Computed values

PET-OMat-S (machine-learned potential) gives Mg$_2$Pd$_3$Sb in P$\bar{3}$m1, No. 164 a bulk elastic modulus of 101 GPa.
SevenNet-l3i5 (machine-learned potential) predicts that RbCd$_2$BO$_3$Br$_2$ in R32, No. 155 has a bulk elastic modulus of 21 GPa.
DFT-PBEsol gives ordered Ga$_{0.75}$Al$_{0.25}$P$_{0.75}$Sb$_{0.25}$ in R3m, No. 160 (remark: without LO-TO splitting) a maximum zone-center phonon frequency (no LO-TO splitting) of 435 cm⁻¹.
DFT-HSE06 predicts that CuIrNi$_2$Al$_4$ in Pmm2, No. 25 (remark: doubtful: it includes the strain energy of another functional's geometry) has a ΔH$_f$ of -0.71 eV per atom.
DFT (LDA) predicts that Si5Sn in P3m1 has an elastic constant C$_{44}$ of 48.60 GPa, a Poisson's ratio (Voigt–Reuss–Hill average) of 0.243, a Vickers hardness (empirical model) of 7.790 GPa, a v$_L$ (polycrystal) of 6.758 km/s, a transverse sound velocity v$_t$ of the polycrystalline aggregate of 3.936 km/s and a Debye temperature Θ$_D$ from the average sound velocity of 467.2 K.
DFT-HSE06 predicts that MgLi$_2$SnTe$_4$ in I$\bar{4}$, No. 82 (at 3 GPa) has a calculated lowest direct bandgap of 2.273 eV.
rVV10 gives TiSb$_2$O$_6$F$_2$ in P$\bar{3}$, No. 147 (remark: without LO-TO splitting) a maximum zone-center phonon frequency (no LO-TO splitting) of 793 cm⁻¹.
DFT-PBEsol predicts that Na2PdS2 in Cmc21 has a calculated lowest direct bandgap of 1.403 eV.
HISS predicts that Sr$_2$TiPbO$_6$ in C2/m, No. 12 has a bulk elastic modulus of 175 GPa.
PET-OMat-S (machine-learned potential) predicts that ZrMn$_2$Ti$_3$Nb$_3$Au$_3$ in Cmm2, No. 35 has a bulk elastic modulus of 126 GPa.
DFT-PBEsol predicts that cadmium telluride (+3.38% [001]/[110] shear strain) (remark: doubtful) has an orientationally averaged electronic relative permittivity ε$_r$,∞ of 9.091, a Tr(κ$_L$)/3 at 300 K of 6.438 W m-1 K-1, an average κ$_L$ at 300 K (isotopically pure) of 6.586 W m-1 K-1 and a directionally averaged long-wavelength refractive index of 3.015. Experiment gives unstrained CdTe (F-43m) a thermal conductivity of 6.2 W/(m K) and a refractive index of 2.6724 (at 10000 nm, 300 K). Experiment gives unstrained CdTe (zincblende, F-43m) an electronic permittivity of 7.1 (300 K).
DFT-r2SCAN gives SrGa2O4 in Fd-3m a lattice parameter a of 8.891 Å, a ρ of 5.501 g cm⁻³, a ⟨d$_{NN}$⟩ of 2.076 Å and an average distance between Sr and its 4 nearest neighbours of 2.267 Å.
WC predicts that vacancy-ordered double perovskite Cs2SnCl6 in Fm-3m has a calculated lowest direct bandgap of 2.653 eV. In the lab, Cs2SnCl6 (Fm-3m) shows a band gap of 3.9 eV (vacancy-ordered double perovskite).
DFT-HSE06 gives NbRu$_2$In in Fm$\bar{3}$m, No. 225 (remark: doubtful) a calculated lowest direct bandgap of 0.615 eV.
PBEsol+D3(BJ) gives magnesium thioaluminate in P$\bar{4}$2m, No. 111 a lowest zone-centre optic mode frequency (negative when imaginary) of 120.8 cm⁻¹.
DFT-HSE06 predicts that PbMn$_2$O$_6$ in P$\bar{3}$1m, No. 162 (remark: not the ground state) has a maximum site-projected spin moment of 2.701 μ_B.
DFT-HSE06 gives Hf$_2$ZnN in R$\bar{3}$m, No. 166 (under biaxial strain of -2.4% in the (0001) plane) a volume of 15.2 Å³ per atom.
DFT-r2SCAN gives Ba$_2$HfPdO$_6$ in Fm$\bar{3}$m, No. 225 a ρ of 7.990 g cm⁻³, a ⟨d$_{NN}$⟩ of 2.196 Å, a lattice parameter a of 8.168 Å and a ⟨d⟩ from the Hf site to its 6 NNs of 2.068 Å.
TM gives UCdNAs in R$\bar{3}$m, No. 166 an electronic density of states near the Fermi level (within about 0.2 eV) of 0.953 states/eV per atom, a spin polarization P close to the Fermi level of 83.72 % and a maximum site-projected spin moment of 1.120 μ_B.
DFT-r2SCAN gives LaAg$_2$GeSi in I4mm, No. 107 (+2.4% (001) biaxial strain, out-of-plane dimension fixed) a ⟨d$_{NN}$⟩ of 2.685 Å, a minimum first-shell distance around Ge of 2.417 Å and a maximum distance from Ge to its first-shell neighbors of 2.731 Å.
DFT-HSE06 predicts that Ca$_2$AlBiO$_6$ in I4/m, No. 87 has a ρ of 5.851 g cm⁻³, a ⟨d$_{NN}$⟩ of 2.030 Å, a lattice parameter a of 5.432 Å, a lattice parameter c of 7.927 Å and a ⟨d⟩ from the Ca site to its 8 NNs of 2.578 Å.
PBEsol+SOC gives CaRu$_2$Sb$_2$ in I4/mmm, No. 139 (remark: doubtful: it includes the strain energy of another functional's geometry) a ΔH$_f$ of -0.35 eV per atom.
r2SCAN+rVV10 gives antimony sulfobromide in C2/m, No. 12 (at 8 GPa) a calculated VBM–CBM gap of 1.34 eV. Measurements on SbSBr (SbSI type, Pnma) at ambient pressure find a band gap of 2.22 eV.
DFT-PBEsol gives Cs$_2$SrFeO$_6$ in Fm$\bar{3}$m, No. 225 (remark: not the ground state; doubtful) a modulus of rigidity (Hill average) of 33.49 GPa, a Young's modulus E in the Hill approximation of 85.74 GPa, an elastic constant C$_{11}$ of 115.3 GPa, an elastic constant C$_{12}$ of 39.89 GPa, an elastic constant C$_{44}$ of 30.95 GPa and a Poisson's ratio (Voigt–Reuss–Hill average) of 0.280.
DFT (LDA) predicts that VIrNi in P6$_3$/mmc, No. 194 has an electronic density of states near the Fermi level (within about 0.2 eV) of 0.979 states/eV per atom.
MACE-MPA-0 (machine-learned potential) predicts that NbNi4 in I4/m has a volume of 12.2 Å³ per atom.
PET-OMAD-S (machine-learned potential) predicts that B19 MoRh (uniaxially strained by -1.2% along [010]) has a lowest zone-centre optic mode frequency (negative when imaginary) of 118.5 cm⁻¹.
DFT-r2SCAN gives Sr$_3$Zn$_3$BiAs$_2$H$_3$ in R3, No. 146 (at 5 GPa) a lowest zone-centre optic mode frequency (negative when imaginary) of 77.27 cm⁻¹.
SCAN+rVV10 predicts that CrRu3 in Pm-3m has a volume of 12.9 Å³ per atom.
DFT-HSE06 gives La$_2$MnO$_4$ in I4/mmm, No. 139 (at 16 GPa) a calculated VBM–CBM gap of 2.36 eV.
DFT-r2SCAN gives Zr$_2$FeAl$_3$ in R$\bar{3}$m, No. 166 a volume of 17.0 Å³ per atom.
HLE17 gives 4H-silicon carbide a calculated lowest direct bandgap of 4.216 eV. In the lab, SiC (3C, F-43m) shows a smallest direct gap of 6.0 eV (298 K).